{"formula": "polar orthorhombic (Pca21) ZrO2 with Se on 1.56% of the anion sites", "case": "fully relaxed Zr₃₂O₆₃Se supercell", "xc": "DFT-PBEsol", "remark": "not checked against measurements", "cell parameter a [Å]": 5.278, "b [Å]": 5.075, "c-axis lattice constant [Å]": 5.082}
{"formula": "magnesium and vanadium co-doped AlN, hexagonal BN-like polymorph with planarity enforced, 4.17% and 2.08% of cation sites respectively", "case": "fully relaxed, single Al₄₅Mg₂VN₄₈ SQS", "xc": "DFT (r2SCAN)", "remark": "not checked against measurements", "cell parameter a [Å]": 3.303, "c-axis lattice constant [Å]": 4.152}
{"formula": "B19 MoIr", "sg": "Pmma", "xc": "DFT (r2SCAN)", "unit-cell edge length a [Å]": 4.4313, "lattice constant b [Å]": 2.7594, "c lattice constant [Å]": 4.8199, "observed": "a = 4.429, b = 2.752, c = 4.804 Å (diffraction, on the paper's own axes)"}
{"formula": "4H-SiC", "case": "4H structure", "xc": "DFT (r2SCAN)", "unit-cell edge length a [Å]": 3.076, "c lattice constant [Å]": 10.071, "observed": "a = 3.081, c = 10.085 Å (4H)"}
{"formula": "perovskite SrTiO3 with 1 Ga for Ti and 1 F for O in 8 formula units", "case": "lowest arrangement found, stress-free, space group Pm, pseudocubic axes a ≤ b ≤ c", "xc": "r2SCAN+rVV10", "remark": "not checked against measurements; its symmetry isn't settled", "lattice parameter along the a axis [Å]": 3.880, "lattice constant b [Å]": 3.896, "c lattice parameter [Å]": 3.918, "Vf.u. [Å^3]": 59.22, "average bond angle at the anions bridging octahedra [degrees]": 172.5}
{"formula": "polar orthorhombic HfO₂ (space group 29) with cation-site La at 6.25% and compensating O vacancies on 1.56% of the O sublattice", "case": "(001) film, equibiaxial strain +1%, one SQS realization, cell contents Hf₃₀La₂O₆₃", "xc": "r2SCAN+rVV10", "remark": "not checked against measurements", "cell parameter a [Å]": 5.316, "b [Å]": 5.094, "c-axis lattice constant [Å]": 5.060}
{"formula": "Ti-alloyed polar Pca2₁ Hf₀.₅Zr₀.₅O₂ with Ti on 6.25% of cation sites", "case": "(111) film, equibiaxial strain +1%, one SQS realization, cell contents Hf₁₅Zr₁₅Ti₂O₆₄", "xc": "r2SCAN+rVV10", "remark": "not checked against measurements", "cell parameter a [Å]": 5.275, "b [Å]": 5.036, "c-axis lattice constant [Å]": 5.062}
{"formula": "polar orthorhombic (Pca21) ZrO2 with Zn on 3.12% of the cation sites and Mo on 3.12% of the cation sites", "case": "stress-free, one quasi-random Zr30ZnMoO64 cell", "xc": "r2SCAN+rVV10", "remark": "not checked against measurements", "cell parameter a [Å]": 5.269, "b [Å]": 5.052, "c-axis lattice constant [Å]": 5.078}
{"formula": "layered hexagonal (held flat) Al0.67Sc0.33N with Ti on 2.08% of the cation sites and C on 2.08% of the anion sites", "case": "stress-free, one quasi-random Al31Sc16TiCN47 cell", "xc": "r2SCAN+rVV10", "remark": "not checked against measurements", "cell parameter a [Å]": 3.435, "c-axis lattice constant [Å]": 4.288}
{"formula": "Cu₂As", "sg": "#129", "xc": "DFT (r2SCAN)", "unit-cell edge length a [Å]": 3.780, "c lattice constant [Å]": 5.866, "observed": "a = 3.788, c = 5.942 Å"}
{"formula": "Ce-alloyed polar Pca2₁ Hf₀.₅Zr₀.₅O₂ with Ce on 12.5% of cation sites", "case": "(001) film, equibiaxial strain 0%, one SQS realization, cell contents Hf₁₄Zr₁₄Ce₄O₆₄", "xc": "DFT (LDA)", "remark": "not checked against measurements", "cell parameter a [Å]": 5.230, "b [Å]": 5.050, "c-axis lattice constant [Å]": 5.076}
{"formula": "wz-AlN:Zn,Ti with 12.5% Zn and 12.5% Ti as percentages of all cation sites", "case": "fully relaxed, single Al₃₆Zn₆Ti₆N₄₈ SQS", "xc": "DFT (r2SCAN)", "remark": "not checked against measurements", "cell parameter a [Å]": 3.157, "c-axis lattice constant [Å]": 5.012}
{"formula": "polar orthorhombic Hf₀.₅Zr₀.₅O₂ (space group 29) with cation-site Ga at 6.25% and compensating O vacancies on 1.56% of the O sublattice", "case": "(001) film, equibiaxial strain -3%, one SQS realization, cell contents Hf₁₅Zr₁₅Ga₂O₆₃", "xc": "DFT (LDA)", "remark": "not checked against measurements", "cell parameter a [Å]": 5.030, "b [Å]": 4.836, "c-axis lattice constant [Å]": 5.118}
{"formula": "rutile cell of 8 TiO₂ formula units with 1 Ti replaced with In and 1 Li inserted interstitially", "case": "lowest-energy arrangement identified, zero stress, space group P1, ideal rutile cell setting with a ≤ b", "xc": "DFT-PBEsol", "remark": "not checked against measurements", "lattice parameter along the a axis [Å]": 4.652, "lattice constant b [Å]": 4.790, "c lattice parameter [Å]": 2.961, "Vf.u. [Å^3]": 32.97, "maximum lattice angle deviation from 90° [degrees]": 2.1}
{"formula": "Ge", "sg": "#227", "case": "at a constant hydrostatic pressure of 8 GPa", "xc": "DFT-PBEsol", "unit-cell edge length a [Å]": 5.499}
{"formula": "wurtzite GaN:Ge with 6.25% cation-site substitution and 2.08% of cation sites vacant for charge compensation", "case": "fully relaxed, single Ga₄₄Ge₃N₄₈ SQS", "xc": "hybrid DFT (HSE06)", "remark": "not checked against measurements", "cell parameter a [Å]": 3.183, "c-axis lattice constant [Å]": 5.174}
{"formula": "layered hexagonal (held flat) Al0.67Sc0.33N with Si on 12.5% of the cation sites and compensating vacancies on 4.17% of the cation sites", "case": "stress-free, one quasi-random Al24Sc16Si6N48 cell", "xc": "DFT (r2SCAN)", "remark": "not checked against measurements", "cell parameter a [Å]": 3.413, "c-axis lattice constant [Å]": 4.289}
{"formula": "polar orthorhombic (Pca21) HfO₂", "case": "(101)-oriented film, +2% biaxial strain", "xc": "DFT-PBEsol", "remark": "not checked against measurements", "cell parameter a [Å]": 5.238, "b [Å]": 5.118, "c-axis lattice constant [Å]": 5.050}
{"formula": "layered hexagonal (held flat) AlN with B on 8.33% of the cation sites", "case": "clamped to the wurtzite phase's (0001) plane at 0% biaxial strain, one quasi-random Al44B4N48 cell", "xc": "DFT-PBEsol", "remark": "not checked against measurements", "cell parameter a [Å]": 3.069, "c-axis lattice constant [Å]": 4.562}
{"formula": "wz-GaN:Ca,Hf with 8.33% Ca and 8.33% Hf as percentages of all cation sites", "case": "fully relaxed, single Ga₄₀Ca₄Hf₄N₄₈ SQS", "xc": "r2SCAN+rVV10", "remark": "not checked against measurements", "cell parameter a [Å]": 3.262, "c-axis lattice constant [Å]": 5.223}
{"formula": "Pca21-phase Hf₀.₅Zr₀.₅O₂ with W on 12.5% and vacancies on 6.25% of the cation sites, the vacancies compensating the dopant charge", "case": "fully relaxed, single Zr₁₄Hf₁₂W₄O₆₄ SQS", "xc": "DFT (LDA)", "remark": "not checked against measurements; the polar phase is strongly distorted", "cell parameter a [Å]": 5.316, "b [Å]": 4.948, "c-axis lattice constant [Å]": 5.040}
{"formula": "YNiGe2", "sg": "Cmcm", "case": "axes a < c < b", "xc": "DFT (r2SCAN)", "unit-cell edge length a [Å]": 4.095, "lattice constant b [Å]": 16.651, "c lattice constant [Å]": 4.128}
{"formula": "Pca2₁ HfO₂ with Mg on 6.25% and Ta on 12.5% of the cation sites", "case": "fully relaxed, single Hf₂₆Ta₄Mg₂O₆₄ SQS", "xc": "DFT-PBEsol", "remark": "not checked against measurements", "cell parameter a [Å]": 5.217, "b [Å]": 4.992, "c-axis lattice constant [Å]": 5.027}
{"formula": "rutile-type TiO₂ with 1 substitutional Mg on the Ti sublattice and 1 vacancy on the O sublattice per 8-formula-unit cell", "case": "lowest-energy configuration found, (001) film under +2% biaxial strain, space group P1, ideal rutile axes with a ≤ b", "xc": "DFT-PBEsol", "remark": "not checked against measurements", "lattice parameter along the a axis [Å]": 4.702, "lattice constant b [Å]": 4.702, "c lattice parameter [Å]": 2.938, "Vf.u. [Å^3]": 32.47, "maximum lattice angle deviation from 90° [degrees]": 1.6}
{"formula": "polar o-ZrO₂ co-doped with cation-site Y (12.5%) and anion-site F (6.25%)", "case": "fully relaxed, single Zr₂₈Y₄O₆₀F₄ SQS", "xc": "hybrid DFT (HSE06)", "remark": "not checked against measurements", "cell parameter a [Å]": 5.295, "b [Å]": 5.098, "c-axis lattice constant [Å]": 5.138}
{"formula": "rutile-type TiO₂ with 2 substitutional La on the Ti sublattice and 1 vacancy on the O sublattice per 8-formula-unit cell", "case": "lowest-energy configuration found, (001) film under 0% biaxial strain, space group P1, ideal rutile axes with a ≤ b", "xc": "DFT (LDA)", "remark": "not checked against measurements; the rutile cell is partly reconstructed", "lattice parameter along the a axis [Å]": 4.974, "lattice constant b [Å]": 5.042, "c lattice parameter [Å]": 3.060, "Vf.u. [Å^3]": 37.31, "maximum lattice angle deviation from 90° [degrees]": 12.3}
{"formula": "wurtzite Al₀.₆₇Sc₀.₃₃N with carbon and oxygen impurities occupying 2.08% and 2.08% of the anion sublattice, respectively", "case": "fully relaxed, single Al₃₂Sc₁₆CN₄₆O SQS", "xc": "DFT (LDA)", "remark": "not checked against measurements", "cell parameter a [Å]": 3.252, "c-axis lattice constant [Å]": 4.903}
{"formula": "wurtzite AlN with Mg on 8.33% of the cation sites and Si on 8.33% of the cation sites", "case": "stress-free, one quasi-random Al40Mg4Si4N48 cell", "xc": "r2SCAN+rVV10", "remark": "not checked against measurements", "cell parameter a [Å]": 3.109, "c-axis lattice constant [Å]": 4.983}
{"formula": "wurtzite GaN with Gd on 4.17% of the cation sites", "case": "stress-free, one quasi-random Ga46Gd2N48 cell", "xc": "DFT (LDA)", "remark": "not checked against measurements", "cell parameter a [Å]": 3.179, "c-axis lattice constant [Å]": 5.168}
{"formula": "wurtzite Al₀.₆₇Sc₀.₃₃N co-doped with Ca on 2.08% of cation sites and O on 2.08% of anion sites", "case": "fully relaxed, single Al₃₁Sc₁₆CaN₄₇O SQS", "xc": "hybrid DFT (HSE06)", "remark": "not checked against measurements", "cell parameter a [Å]": 3.279, "c-axis lattice constant [Å]": 4.989}
{"formula": "wz-AlN:Zn,Hf with 16.7% Zn and 16.7% Hf as percentages of all cation sites", "case": "(0001) film, equibiaxial strain +1%, one SQS realization, cell contents Al₃₂Zn₈Hf₈N₄₈", "xc": "DFT (r2SCAN)", "remark": "not checked against measurements", "cell parameter a [Å]": 3.251, "c-axis lattice constant [Å]": 5.019}
{"formula": "w-Al₀.₇₅Sc₀.₂₅N:La with La at 16.7% of cation sites", "case": "(0001) film, equibiaxial strain -2%, one SQS realization, cell contents Al₂₈Sc₁₂La₈N₄₈", "xc": "DFT (r2SCAN)", "remark": "not checked against measurements", "cell parameter a [Å]": 3.302, "c-axis lattice constant [Å]": 5.326}